Calculated properties

- bcc elemental iron (space group Im-3m), (110) face, 16.0 Å thick film: optB88-vdW WF 4.70 eV [lab value: work function = 5.12 eV ((110) face)]
- In2GaTe2Se (space group P3m1), (11-20) face, 4.2 Å thick film: revPBE WF 4.43 eV